First-principles data

With r²SCAN+rVV10, we obtain for trigonal S4 Ta3 (P-3m1, no. 164) an atomic volume of 17.0 Å3/atom.
With HSE, we obtain for rhombohedral I1 N1 Pa1 (R-3m, no. 166) a calculated band-gap energy of 0.46 eV.
Calculations on orthorhombic B3 Re1 V1 (Cmcm, no. 63) with GGA-PBE yield a shear modulus μ of 182 GPa and an E of 456 GPa.
With rev-vdW-DF2, we obtain for monoclinic Au1 Br1 F1 (C2/m, no. 12) an interchain binding energy of 319 meV/Å.
Calculations on hexagonal K1 Sb1 Zn1 (P63/mmc, no. 194) with the RPA on the volume (on PBEsol's orbitals) yield a RPA equilibrium volume of 30.65 Å3/atom. As measured, it has a volume of 31.24 Å³/atom (diffraction).
With r²SCAN, we obtain for monoclinic Ir2 Ni3 Pt1 Ta2 (Pm, no. 6) a ΔHf of -0.55 eV/atom.
Calculations on hexagonal Ba1 Cs1 F3 (P63/mmc, no. 194) with r²SCAN yield a net spin moment of 0.00 Bohr magnetons per atom.
With r²SCAN, we obtain for orthorhombic Mo1 O4 P1 (Cmcm, no. 63) a ΔHf of -2.14 eV/atom.
With r²SCAN, we obtain for cubic spinel copper ferrite a density ρ of 5.42 g/cc, an energy relative to competing phases of 113 meV/atom, a cohesion energy of 4.82 eV/atom and a DOS at the Fermi level of 0.33 per eV per atom. In the lab, it shows a density of 5.42 g/cm³ (cubic spinel, 298 K, X-ray density).
With GGA-PBE, we obtain for orthorhombic C4 Os1 Sc3 (Immm, no. 71) a density ρ of 6.67 g/cc, an energy relative to competing phases of -2 meV/atom, a cohesion energy of 6.97 eV/atom and a DOS at the Fermi level of 0.32 per eV per atom.
With HSE, we obtain for orthorhombic I1 O1 Tl3 (Pnma, no. 62) a calculated band-gap energy of 1.49 eV.
With HSE, we obtain for rhombohedral Al3 Cr1 O6 (R3, no. 146) a calculated band-gap energy of 5.63 eV.
With r²SCAN+rVV10, we obtain for hexagonal As2 Ba1 In2 (P63/mmc, no. 194) an atomic volume of 29.9 Å3/atom.
With r²SCAN+rVV10, we obtain for orthorhombic Lu2 Mg1 Se4 (Imma, no. 74) a density ρ of 6.67 g/cc, an energy relative to competing phases of 39 meV/atom and a cohesion energy of 4.99 eV/atom.
Calculations on rhombohedral K1 Li6 O6 Ta1 (R-3m, no. 166) with r²SCAN yield a ΔHf of -2.39 eV/atom.
Calculations on monoclinic niobium(III) oxide (C2/c, no. 15) with r²SCAN yield a net spin moment of 0.00 Bohr magnetons per atom.
Calculations on MgAl2H8 (P1) with vdW-DF-cx yield an atomic volume of 10.0 Å3/atom.
With r²SCAN+U, we obtain for monoclinic Cu1 O2 V1 (C2/c, no. 15) a net spin moment of 0.00 Bohr magnetons per atom.
With r²SCAN, we obtain for Pd2InBi2 (P4/mmm) an atomic volume of 23.5 Å3/atom.
Calculations on cubic Cl3 H4 Mn1 N1 (P-43m, no. 215) with r²SCAN+rVV10 yield an atomic volume of 13.8 Å3/atom.
Calculations on trigonal F1 In1 Se1 (P3m1, no. 156) with r²SCAN+rVV10 yield a calculated direct gap Eg^dir of 0.70 eV.
Calculations on trigonal Fe1 Na2 O6 Te1 (P-31c, no. 163) with r²SCAN+U yield a ΔHf of -1.56 eV/atom.
Calculations on tetragonal Fe1 Si1 Tb1 (P4/nmm, no. 129) with GGA-PBE (remark: 4f moments left out) yield a net spin moment of 0.00 Bohr magnetons per atom. In experiments on it, the saturation moment per atom is 1.37 μB (PbFCl type).
With HSE, we obtain for cubic Ag1 Ba1 H3 (Pm-3m, no. 221) a ΔHf of -0.31 eV/atom.